Computed values

Crystal & Symmetry & System & Functional & Remark & Result & observed \\
\hline
Zn$_{2}$AsF & R3m & at a pressure of 15 GPa & r²SCAN & - & DOS within ~0.2 eV of E$_{F}$ 0.080 states/eV per atom & - \\
PdTi$_{2}$GeSi$_{2}$ & P4mm & at a pressure of 4 GPa & PBEsol & - & lattice constant a 3.328 angstrom; lattice parameter c 15.70 angstrom; crystal density 6.323 g/cm^3; average nearest-neighbor distance 2.582 angstrom; mean distance between the titanium site and the 10 closest atoms 2.679 angstrom & - \\
WNbS$_{2}$Te$_{2}$ & P3m1 & [11$\bar{2}$0] axis strained uniaxially by -1% & rVV10 & - & DOS(E$_{F}$) 0.851 states/eV per atom; strain energy E$_{s}$ 0.955 meV atom⁻¹; uniaxial stress (tension positive) -1.311 GPa & - \\
RuCo$_{5}$ & Amm2 & biaxially strained by +3% in the (100) plane, cell otherwise fixed & PBEsol & - & total magnetic moment per atom 1.20 μ_B/atom & - \\
tetragonal tungsten trioxide & P4/ncc & - & vdW-DF-C09 & - & atomic volume 13.3 A^3/atom & volume 13.74 Å³/atom (diffraction) \\
Nb$_{3}$Mn$_{2}$Si & Fd$\bar{3}$m & - & PBE & - & ΔE$_{f}$ -0.32 eV atom⁻¹ & - \\
AlSb & F-43m & - & LDA & - & incompressibility 56 GPa & bulk modulus 58.2 GPa (zincblende) \\
4H-silicon carbide & - & biaxial ε$_{∥}$ = +2%, (11$\bar{2}$0) plane & MACE-MPA-0 (machine-learned potential) & - & atomic volume 10.9 A^3/atom & unstrained SiC (R3m): volume 10.33 Å³/atom (diffraction) \\
AuIn$_{2}$Sn$_{2}$ & I4mm & - & PBEsol & - & DOS within ~0.2 eV of E$_{F}$ 0.453 states/eV per atom; shear modulus (VRH average) 7.71 GPa; isotropic Young's modulus in the Voigt–Reuss–Hill (VRH) scheme 22.14 GPa; Poisson's ratio from the Hill-averaged bulk and shear moduli 0.435; longitudinal acoustic velocity (polycrystalline average) 2.715 km s⁻¹; polycrystalline shear wave velocity 0.919 km s⁻¹ & - \\
zircon gadolinium vanadate & - & - & HSE06 & - & maximum site-projected spin moment 6.846 μ_B & - \\
BST50 & P4/mmm & [001] axis strained uniaxially by +0.8% & rigid-ion Morse (force field) & - & atomic volume 12.5 A^3/atom & - \\
WMoN$_{2}$ & P6$_{3}$/mmc & biaxial ε$_{∥}$ = -1.5%, (0001) plane & PBE & - & lowest zone-center optical phonon frequency (negative if imaginary) 78.18 1/cm & - \\
Pb$_{3}$S$_{2}$Se & P$\bar{3}$m1 & - & r²SCAN & - & computed minimum direct band gap 0.679 eV & - \\
Sn$_{4}$SSe$_{7}$ & - & 2D sheet & PBEsol & doubtful & ionisation energy 6.11 eV & - \\
BaCaZr$_{2}$O$_{6}$ & Pmm2 & - & PBE & - & average electron effective mass 0.68 m0 & - \\
HfZrGe$_{2}$O$_{8}$ & P2 & - & LDA & - & computed band gap 2.94 eV & - \\
ZrVW & Imma & - & PET-MAD-S 1.6 (machine-learned potential) & - & atomic volume 17.6 A^3/atom & - \\
BAlAsSb & R3m & - & PBEsol & without LO-TO splitting & highest Γ-point phonon frequency 601 1/cm & - \\
In$_{2}$AsP & P$\bar{4}$m2 & biaxial ε$_{∥}$ = -2.4%, (001) plane & HSEsol+SOC & - & computed band gap 0.75 eV & - \\
SnPtS$_{4}$ & P$\bar{3}$m1 & - & rev-vdW-DF2 & - & average electron effective mass 0.41 m0 & - \\
BaSrZr$_{2}$O$_{6}$ & P4/mmm & at a pressure of 12 GPa & LDA & - & lattice constant a 4.049 angstrom; lattice parameter c 8.097 angstrom; crystal density 6.295 g/cm^3; average nearest-neighbor distance 2.183 angstrom & - \\
ThRu3Si2 & P6/mmm & +2% biaxial strain in the (11-20) plane & r²SCAN & - & DOS within ~0.2 eV of E$_{F}$ 0.642 states/eV per atom; mean biaxial stress (tension positive) 6.905 GPa & - \\
PbSi$_{3}$C$_{2}$Ge$_{2}$ & Pm & - & SevenNet-l3i5 (machine-learned potential) & doubtful: it relaxed to a cell whose proportions differ from the given one's by over 8% & shear modulus (VRH average) 35.08 GPa; isotropic Young's modulus in the Voigt–Reuss–Hill (VRH) scheme 94.33 GPa; Poisson's ratio from the Hill-averaged bulk and shear moduli 0.344; longitudinal acoustic velocity (polycrystalline average) 5.220 km s⁻¹; polycrystalline shear wave velocity 2.543 km s⁻¹; Debye characteristic temperature from elastic data 326.8 K & - \\
β-molybdenum monoboride & Cmcm & - & PBE & - & DOS within ~0.2 eV of E$_{F}$ 0.457 states/eV per atom; avg. Fermi velocity v$_{F}$ 5.769 10⁵ m/s & - \\
WMoSe4 & Pmmn & +1% uniaxial strain along [010] & MACE-MPA-0+D3(BJ) (machine-learned potential) & - & strain energy E$_{s}$ 0.423 meV atom⁻¹; uniaxial stress (tension positive) 0.649 GPa & - \\
L12 Fe$_{3}$Pt & - & [001] axis strained uniaxially by -2% & PET-OMat-S (machine-learned potential) & - & atomic volume 13.0 A^3/atom & unstrained Fe3Pt (Pm-3m): volume 12.97 Å³/atom (diffraction) \\
B2 MgLa & Pm-3m & - & PBEsol & - & incompressibility 37 GPa & - \\
cubic perovskite yttrium orthoaluminate & - & - & PBE0@PBE & - & computed band gap 5.38 eV & - \\
SrCdAsI & Pmm2 & - & PBEsol & doubtful & orientationally averaged effective hole mass (harmonic average) 2.167 m0 & - \\
rhombohedral F₆HgPt & R3̄m & - & PBEsol & - & lowest zone-center optical phonon frequency (negative if imaginary) -60.22 1/cm & - \\
Ge2Sb2S5 & - & sheet & LDA & - & CBM depth below vacuum 4.88 eV & - \\
Hf$_{2}$Mo$_{3}$N$_{5}$ & R$\bar{3}$m & - & PET-OMAD-S (machine-learned potential) & - & atomic volume 10.5 A^3/atom & - \\